Simulation summary

B1 silver chloride, (001) in-plane biaxial strain of +2%, no out-of-plane cell relaxation / DFT (LDA) / calculated VBM–CBM gap: 0.6 eV; vs experiment: unstrained AgCl (Fm-3m): band gap = 3.25 eV
beta-silicon nitride in #176, -0.5% uniaxial strain parallel to [0001] / DFT-r2SCAN / calculated VBM–CBM gap: 5.1 eV; vs experiment: unstrained Si3N4 (amorphous): band gap = 5.0 eV (approximate value)
thortveitite-type magnesium pyroarsenate, +1.6% uniaxial strain parallel to [100] / rVV10 / calculated VBM–CBM gap: 3.2 eV
Y3ScO6 in R3 / DFT-PBE / calculated VBM–CBM gap: 4.6 eV